Simulation summary

Compound & Symmetry & System & experimental value & Theory & Remark & Computed band gap Eg [eV] \\
\hline
Cd1 F6 Pb1 & No. 148 & at 6 GPa & - & N12-SX & - & 4.32 \\
Cd1 Ga1 N3 Si1 & No. 9 & - & - & DFT-PBEsol & - & 1.75 \\
SnGe4Si7 & P3m1 & - & - & GFN1-xTB (tight binding) & doubtful: the gap is so narrow that the bands may be crossed or inverted & 0.11 \\
Co1 F4 Pb1 & No. 12 & - & - & DD-r²SCANH & - & 5.95 \\
ordered WSe1.6Te0.4 & No. 156 & - & - & rMS-RPBEl & - & 0.00 \\
ordered CuIn0.5Al0.5O2 & No. 10 & (100) in-plane biaxial strain of -0.5% & - & DFT-PBEsol & - & 1.07 \\
Ir7 Ni2 & No. 162 & constrained to the Co7Ni2 lattice & - & v2-sregTM & - & 0.00 \\
SrPd5 & F-43m & - & - & WC & - & 0.00 \\
Ba2CaTaO6 & C2/m & -0.5% biaxial strain in the (001) plane & - & DFT-PBEsol & - & 0.00 \\
MAX-phase niobium gallium carbide & - & uniaxially strained by +1% along [0001] & - & HISS+SOC & - & 0.00 \\
FeGa3 & P42/mnm & +0.75% uniaxial strain along [100] & - & DFT (LDA) & - & 0.42 \\
Al2 C6 Cl10 N2 S4 & No. 2 & uniaxially strained by -1% along [001] & - & HSE06+D3 & - & 1.50 \\
GeSiCSn & I212121 & +1% uniaxial strain along [010] & - & DFT-PBEsol & - & 0.41 \\
hydrogen bromide & No. 194 & - & - & DFT (LDA) & - & 1.56 \\
C3 Ge4 Si1 & No. 121 & +4.5% equibiaxial strain in (100), other strain components zero & - & SCAN+rVV10 & - & 0.27 \\
Nb2TaVGe2 & Immm & on the lattice of Zr2TaVGe2 & - & HSEsol+SOC & - & 0.00 \\
Be1 Cu1 Ga1 Se3 & No. 9 & - & - & DFT-HSE06 & - & 2.13 \\
Pt3 Ru1 Si4 Zr2 & No. 115 & at 20 GPa & - & DFT-HSE06 & - & 0.00 \\
alpha-PbO2-type SnO2 & Pbcn & -2.4% uniaxial strain along [001] & SnO2 (Pbcn): band gap 3.74 eV (film, optical transmission) & rVV10 & - & 1.45 \\
SrMg2P2 & I4/mmm & on the lattice of BaMg2P2 & - & B3PW91 & - & 1.85 \\
iron antimonate & No. 109 & (001) in-plane biaxial strain of -2.4% & - & DFT-HSE06 & - & 2.83 \\
ordered RhAl0.5In0.5 & No. 164 & - & - & PBEsol+DMFT & - & 0.00 \\
As5 Ga5 In2 Sb2 & No. 160 & at 4 GPa & - & DFT-PBEsol & - & 0.00 \\
Ag3 Ga1 Sr4 & No. 25 & - & - & v2-sregTM & - & 0.00 \\